First-principles data

cubic Lu$_2$CoZrO$_6$ in Fm$\bar{3}$m, No. 225 by PBE => D$_{calc}$ 8.250 g/cm3
ScBN2 in R3m by PBEsol => D$_{calc}$ 3.545 g/cm3, average nearest-neighbor distance 1.700 Å, lattice parameter a 2.973 Å, c 15.39 Å, mean distance d$_{avg}$ of the 4 nearest atoms from the Sc site 2.013 Å
LuAg2MnO4 in C2/m by PBE => D$_{calc}$ 7.479 g/cm3, average nearest-neighbor distance 2.050 Å, lattice parameter a 12.59 Å, lattice parameter b 3.306 Å, c 5.479 Å, β (conventional cell) 97.26 deg
tetragonal Hf$_2$Cd in I4/mmm, No. 139 by PBEsol => D$_{calc}$ 12.42 g/cm3, average nearest-neighbor distance 3.036 Å, lattice parameter a 3.047 Å, c 13.52 Å, mean distance d$_{avg}$ of the 12 nearest atoms from the Cd site 3.123 Å; vs experiment: a = 3.27, c = 11.88 Å (MoSi2 type)
monoclinic NaVO$_2$ in C2/m, No. 12 by PBEsol => D$_{calc}$ 4.387 g/cm3, average nearest-neighbor distance 2.088 Å, lattice parameter a 5.070 Å, lattice parameter b 2.904 Å, c 5.712 Å, β (conventional cell) 107.5 deg; vs experiment: a = 5.222, b = 2.975, c = 5.649 Å (powder, 20 K, diffraction, on the paper's own axes)
trigonal ordered HfSe$_{0.75}$S$_{1.25}$ in P3m1, No. 156 by PBE+D3(BJ) => D$_{calc}$ 6.807 g/cm3, average nearest-neighbor distance 2.571 Å, lattice parameter a 7.293 Å, c 5.886 Å
B1 SiC, +2% biaxial strain in the (001) plane by PBEsol => D$_{calc}$ 3.949 g/cm3, average nearest-neighbor distance 1.989 Å, minimum distance from Si to its nearest neighbors 1.989 Å, distance from Si to its farthest first-shell neighbor 2.059 Å, out-of-plane strain normal to (001) -1.478 %; vs experiment: unstrained SiC (2H wurtzite, P63mc): density = 3.2 g/cm³ (single crystal, X-ray density, X-ray diffraction)
Zn2HfGeO6 in R3 by PBE => D$_{calc}$ 7.282 g/cm3, average nearest-neighbor distance 1.959 Å, lattice parameter a 5.201 Å, c 13.95 Å, mean distance d$_{avg}$ of the 6 nearest atoms from the Ge site 1.934 Å
orthorhombic In$_2$GaAl$_4$N$_7$ in Imm2, No. 44 by PBE => D$_{calc}$ 4.921 g/cm3, average nearest-neighbor distance 1.946 Å, lattice parameter a 3.240 Å, lattice parameter b 22.93 Å, c 4.591 Å, mean distance d$_{avg}$ of the 4 nearest atoms from the N site 1.998 Å
hexagonal ReGa$_2$ in P6$_3$/mmc, No. 194 by PBEsol => D$_{calc}$ 11.40 g/cm3, average nearest-neighbor distance 2.487 Å, lattice parameter a 3.469 Å, c 9.108 Å, mean distance d$_{avg}$ of the 3 nearest atoms from the Ga site 2.461 Å
tetragonal Sr$_2$SnNbO$_6$ in P4/mmm, No. 123 by PBE => D$_{calc}$ 5.771 g/cm3, average nearest-neighbor distance 2.207 Å, lattice parameter a 4.106 Å, c 8.242 Å, mean distance d$_{avg}$ of the 6 nearest atoms from the Nb site 2.035 Å
monoclinic PbGe$_3$Se$_4$ in Cm, No. 8 by PBEsol => D$_{calc}$ 6.481 g/cm3, average nearest-neighbor distance 2.693 Å, lattice parameter a 11.52 Å, lattice parameter b 8.071 Å, c 4.083 Å, β (conventional cell) 91.13 deg
orthorhombic ordered Si$_{0.5}$Ge$_{0.5}$OS in Cmmm, No. 65 by PBE => D$_{calc}$ 4.030 g/cm3, average nearest-neighbor distance 2.057 Å, lattice parameter a 6.622 Å, lattice parameter b 8.057 Å, c 3.040 Å, mean distance d$_{avg}$ of the 4 nearest atoms from the Si site 1.897 Å
rhombohedral ZrMoN$_2$ in R$\bar{3}$m, No. 166 by PBEsol => D$_{calc}$ 8.292 g/cm3, average nearest-neighbor distance 2.203 Å, lattice parameter a 3.165 Å, c 14.91 Å, mean distance d$_{avg}$ of the 6 nearest atoms from the Zr site 2.222 Å
Ca4As2S in P3m1 by PBEsol => D$_{calc}$ 2.299 g/cm3, average nearest-neighbor distance 2.725 Å, lattice parameter a 4.860 Å, c 12.09 Å, average distance from the Ca site to the atoms in its nearest-neighbour shell 2.835 Å
CrMn2AlN in P4/mmm by LDA => D$_{calc}$ 6.574 g/cm3, average nearest-neighbor distance 2.000 Å, lattice parameter a 3.716 Å, c 7.421 Å, mean distance d$_{avg}$ of the 12 nearest atoms from the Al site 2.627 Å
monoclinic InGaSe$_3$ in C2/m, No. 12 by r2SCAN => D$_{calc}$ 5.596 g/cm3, average nearest-neighbor distance 2.562 Å, lattice parameter a 16.55 Å, lattice parameter b 4.000 Å, c 7.756 Å, β (conventional cell) 103.1 deg
BaMgTi2O6 in Pmm2 by PBE => D$_{calc}$ 4.149 g/cm3, average nearest-neighbor distance 1.964 Å, lattice parameter a 3.860 Å, lattice parameter b 7.682 Å, c 4.769 Å, mean distance d$_{avg}$ of the 4 nearest atoms from the Mg site 2.004 Å
TaWS4 in P-6m2 by PBE+D3(BJ) => D$_{calc}$ 7.543 g/cm3, average nearest-neighbor distance 2.437 Å, lattice parameter a 3.228 Å, c 12.03 Å, mean distance d$_{avg}$ of the 6 nearest atoms from the W site 2.422 Å
tetragonal Pb$_2$FeNbO$_6$ in P4/mmm, No. 123 by PBEsol => D$_{calc}$ 8.852 g/cm3, average nearest-neighbor distance 2.105 Å, lattice parameter a 3.953 Å, c 7.912 Å, mean distance d$_{avg}$ of the 12 nearest atoms from the Pb site 2.804 Å; vs experiment: PbNb0.5Fe0.5O3 (alloy, rhombohedral perovskite, R3m): density = 8.47 g/cm³ (ceramic, 298 K, X-ray density, X-ray diffraction)
In4B2P3Sb2As in Cm by PBEsol => D$_{calc}$ 5.888 g/cm3, average nearest-neighbor distance 2.356 Å, lattice parameter a 11.69 Å, lattice parameter b 3.362 Å, c 13.60 Å, β (conventional cell) 109.6 deg
monoclinic MgMnTe$_2$ in Cm, No. 8 by PBEsol => D$_{calc}$ 4.431 g/cm3, average nearest-neighbor distance 2.698 Å, lattice parameter a 7.655 Å, lattice parameter b 4.490 Å, c 7.727 Å, β (conventional cell) 109.3 deg
rhombohedral Ga$_3$B$_2$Sb$_5$ in R3m, No. 160 by PBEsol => D$_{calc}$ 5.803 g/cm3, average nearest-neighbor distance 2.433 Å, lattice parameter a 4.065 Å, c 50.36 Å, mean distance d$_{avg}$ of the 4 nearest atoms from the B site 2.396 Å
YAuCu4 in F-43m, +1.5% biaxial strain in the (001) plane by PBE => D$_{calc}$ 9.699 g/cm3, average nearest-neighbor distance 2.645 Å, minimum distance from Y to its nearest neighbors 2.945 Å, distance from Y to its farthest first-shell neighbor 3.109 Å, out-of-plane strain normal to (001) -1.670 %